DFT results

Calculations on Bi2Se3 (space group P21/m, No. 11) with HSE06+D3 yield a magnetization M of 0.0 μ_B/atom.

With r²SCANh, we obtain for CsBaPtAu (space group F-43m, No. 216) a magnetization M of 0.0 μ_B/atom.

Calculations on EuGa2 (space group Immm, No. 71) with r²SCAN yield a magnetization M of 2.4 μ_B/atom.

Calculations on EuMgSi (space group P-62m) with r²SCAN yield a magnetization M of 2.3 μ_B/atom. Measurements on EuMgSi (Pnma) find a saturation moment per atom of 2.3 μB (powder, 3 K, vibrating sample magnetometry).

Calculations on AgTaCl6 (space group R-3, No. 148) with r²SCAN+rVV10 yield a magnetization M of 0.0 μ_B/atom.

With GGA-PBE, we obtain for NaOH (space group C2/c, No. 15) a magnetization M of 0.0 μ_B/atom.

Calculations on BaSrZrO4 (space group Aem2) with r²SCAN yield a magnetization M of 0.0 μ_B/atom.

With GGA-PBE, we obtain for LaIr3Si2 (space group P6/mmm, No. 191) a magnetization M of 0.0 μ_B/atom.

With r²SCAN+rVV10, we obtain for PbFCl-type EuBrF (space group P4/nmm) (remark: the magnetic order is undecided) a magnetization M of 2.3 μ_B/atom.

With r²SCAN+U, we obtain for NbVF6 (space group P312, No. 149) a magnetization M of 0.5 μ_B/atom.

With r²SCAN+U, we obtain for FeScO3 (space group P63/mmc, No. 194) a magnetization M of 0.0 μ_B/atom.

Calculations on orthorhombic CoTe2 (space group Pnnm, No. 58) with GGA-PBE yield a magnetization M of 0.1 μ_B/atom.